{"compound": "Hg3Tl2Te4", "space_group": "C2/c, monoclinic", "experiment": "volume 31.42 Å³/atom (293 K, diffraction)", "method": "r2SCAN+rVV10", "mean atomic volume [A^3/atom]": 32.4}